Computed values

* alpha-V2Cu3O8 (P-1, triclinic), vanadium-site iron, 1-in-4 replacement: B3PW91 (remark: doubtful: the moment doesn't fit the electron count, so bands are partly filled on this k-mesh) calculated maximum gap around the Fermi energy 0.871 eV, calculated HOMO-LUMO energy gap ΔEHL 0.000 eV, net spin magnetization integrated over the cell 2 μ_B, largest on-site spin moment 1.536 μ_B [experiment: undoped V2Cu3O8 (P-1): band gap = 2.18 eV (powder, diffuse reflectance)]
* SnHf2S4Se2 (P3m1, trigonal), neutral selenium on the sulfur site (site 4 of 4), calculated in a cell of 36 atoms: r2SCAN+D3(BJ) calculated maximum gap around the Fermi energy 0.776 eV, calculated HOMO-LUMO energy gap ΔEHL 0.776 eV
* HfPbO3 (R3m, rhombohedral): LDA calculated maximum gap around the Fermi energy 2.965 eV, calculated HOMO-LUMO energy gap ΔEHL 2.965 eV [experiment: HfPbO3 (perovskite, Pbam): band gap = 3.4 eV (optical measurement)]
* orthorhombic perovskite HfCaO3, neutral hafnium vacancy, calculated in a cell of 40 atoms: HSE calculated maximum gap around the Fermi energy 3.808 eV, calculated HOMO-LUMO energy gap ΔEHL 0.708 eV, net spin magnetization integrated over the cell 4 μ_B, largest on-site spin moment 0.763 μ_B
* CoAgF4 (Cmmm, orthorhombic), cobalt-site tin, 1-in-4 replacement: HSE (remark: not the ground state; doubtful: the run may have ended in a false, metastable or unconverged electronic or spin state) calculated maximum gap around the Fermi energy 1.166 eV, calculated HOMO-LUMO energy gap ΔEHL 0.000 eV
* Zn4Cd3SSe6 (Cm, monoclinic), cadmium-site indium (site 1 of 3), 16.7% In doping: HSE calculated maximum gap around the Fermi energy 1.489 eV, calculated HOMO-LUMO energy gap ΔEHL 0.000 eV
* AlSc3O6 (Cmc21, orthorhombic), oxygen-site sulfur (site 2 of 4), 4.17% S doping: r²SCAN calculated maximum gap around the Fermi energy 4.275 eV, calculated HOMO-LUMO energy gap ΔEHL 4.275 eV
* Ni2CaP2O8 (R-3, rhombohedral), neutral oxygen vacancy (1-fold site), calculated in a cell of 52 atoms: r2SCAN50 calculated maximum gap around the Fermi energy 8.128 eV, calculated HOMO-LUMO energy gap ΔEHL 8.128 eV, net spin magnetization integrated over the cell 0.000 μ_B, largest on-site spin moment 1.846 μ_B
* Zn5Hg2MgS8 (P3m1, trigonal), neutral sulfur vacancy (site 8 of 8), calculated in a cell of 48 atoms: r2SCANh calculated maximum gap around the Fermi energy 1.788 eV, calculated HOMO-LUMO energy gap ΔEHL 1.788 eV
* ZnSiO3 (R3m, rhombohedral), oxygen-site nitrogen (site 1 of 3), 16.7% N doping: GW (G0W0@r2SCAN) calculated maximum gap around the Fermi energy 1.658 eV, calculated HOMO-LUMO energy gap ΔEHL 1.658 eV
* Al3InAs2Sb2 (P3m1, trigonal): HSE calculated maximum gap around the Fermi energy 0.426 eV, calculated HOMO-LUMO energy gap ΔEHL 0.426 eV
* SnS2 (Fd-3m, cubic), tin-site germanium, 1-in-16 replacement: vdW-DF-cx calculated maximum gap around the Fermi energy 1.103 eV, calculated HOMO-LUMO energy gap ΔEHL 1.103 eV [experiment: undoped SnS2 (CdI2 type, P-3m1): band gap = 2.21 eV (indirect, optical absorption)]
* Mo3WS2Se6 (Pm, monoclinic), neutral selenium on the sulfur site (next to 2 Mo and 1 W), calculated in a cell of 24 atoms: r2SCAN+rVV10 calculated maximum gap around the Fermi energy 0.976 eV, calculated HOMO-LUMO energy gap ΔEHL 0.976 eV
* rhombohedral TiBaO3: HSE calculated maximum gap around the Fermi energy 4.107 eV, calculated HOMO-LUMO energy gap ΔEHL 4.107 eV [experiment: TiBaO3 (tetragonal, P4mm): band gap = 3.2 eV]
* AgNCO (P21/m, monoclinic), carbon-site bromine, 1-in-8 replacement: rVV10 calculated maximum gap around the Fermi energy 1.730 eV, calculated HOMO-LUMO energy gap ΔEHL 0.212 eV
* GaIn4BAs6 (P1, triclinic), neutral gallium on the indium site (site 1 of 4), calculated in a cell of 36 atoms: HSE calculated maximum gap around the Fermi energy 0.350 eV, calculated HOMO-LUMO energy gap ΔEHL 0.350 eV
* Al6BAs7 (R3m), neutral B vacancy, 56-atom cell: GGA-PBEsol calculated maximum gap around the Fermi energy 0.256 eV
* SnGe3O8 (C2, monoclinic), germanium-site aluminum (site 2 of 2), 1-in-6 replacement: HISS calculated maximum gap around the Fermi energy 3.743 eV, calculated HOMO-LUMO energy gap ΔEHL 1.720 eV, net spin magnetization integrated over the cell 1 μ_B, largest on-site spin moment 0.427 μ_B
* SnHfMg2O6 (R3, rhombohedral), neutral hafnium on the tin site, calculated in a cell of 40 atoms: HSE calculated maximum gap around the Fermi energy 5.852 eV, calculated HOMO-LUMO energy gap ΔEHL 5.852 eV
* Sn2La2O7 pyrochlore, lanthanum-site tantalum, 1-in-8 replacement: HSE (remark: doubtful: the moment doesn't fit the electron count, so bands are partly filled on this k-mesh) calculated maximum gap around the Fermi energy 3.415 eV, calculated HOMO-LUMO energy gap ΔEHL 0.000 eV, net spin magnetization integrated over the cell 1.5 μ_B, largest on-site spin moment 0.788 μ_B [experiment: undoped Sn2La2O7 (pyrochlore, Fd-3m): band gap = 4.3 eV]
* TaRb2SCl5 (I4mm, tetragonal), neutral tantalum vacancy, calculated in a cell of 36 atoms: LDA (remark: doubtful) calculated maximum gap around the Fermi energy 0.886 eV
* SnZr2HfSe8 (P-3m1, trigonal), tin-site vanadium, 1-in-4 replacement: rMS-RPBEl (remark: doubtful: the moment doesn't fit the electron count, so bands are partly filled on this k-mesh) calculated maximum gap around the Fermi energy 0.248 eV, calculated HOMO-LUMO energy gap ΔEHL 0.000 eV
* WBaN3 (C2/m, monoclinic), nitrogen-site phosphorus (next to 1 N), 1-in-18 replacement: GW (G0W0@r2SCAN) calculated maximum gap around the Fermi energy 1.899 eV, calculated HOMO-LUMO energy gap ΔEHL 1.899 eV
* Sr4N2BrI (R-3m, rhombohedral): B1WC calculated maximum gap around the Fermi energy 2.805 eV, calculated HOMO-LUMO energy gap ΔEHL 2.805 eV